First-principles data

* Co₆MoW in P6̄m2, at 5 GPa: PET-OMat-S (machine-learned potential) cell volume per atom 11 Å³ per atom
* Ga₃AsSb₂ in I4̄m2, biaxial ε∥ = +3%, (001) plane: PBEsol cell volume per atom 27 Å³ per atom
* GaAlCdS₄ in P2, ε_[100] = +2%, uniaxial: PBE cell volume per atom 24 Å³ per atom
* BiSb₇Te₁₂ in R3m: PBE+D3(BJ) cell volume per atom 32 Å³ per atom
* GeZr2O6 in C2: PBE cell volume per atom 22 Å³ per atom
* HfSc₂SrO₆ in R32, at 12 GPa: PET-MAD-S 1.6 (machine-learned potential) cell volume per atom 12 Å³ per atom
* AuK₂As in Cmcm, biaxial ε∥ = +2%, (001) plane: PET-MAD-S 1.6 (machine-learned potential) cell volume per atom 30 Å³ per atom
* VTa₃O₁₀ in Pm, ε_[100] = +2%, uniaxial: PBE cell volume per atom 14 Å³ per atom
* HNiO2 in Cmcm: PET-OMat-S (machine-learned potential) cell volume per atom 8 Å³ per atom
* Li2AgCl3 in Immm, +0.8% biaxial strain in the (100) plane: MACE-MPA-0+D3(BJ) (machine-learned potential) cell volume per atom 18 Å³ per atom
* SnCdO2 in P4mm: PBE+D3(BJ) cell volume per atom 17 Å³ per atom
* Sc4InN5 in R-3m, -1.5% uniaxial strain along [11-20]: PBEsol cell volume per atom 11 Å³ per atom
* Fe5Pt3Ni4 in Pm: MACE-MPA-0 (machine-learned potential) cell volume per atom 13 Å³ per atom
* TiAgTeSe in R3m, at 8 GPa: PBEsol cell volume per atom 19 Å³ per atom
* wurtzite GaAs: PET-OMat-S (machine-learned potential) cell volume per atom 24 Å³ per atom [experiment: GaAs (F-43m): volume 22.59 Å³/atom (diffraction)]
* Si2GeSn in P3m1, at 1 GPa: r2SCAN cell volume per atom 24 Å³ per atom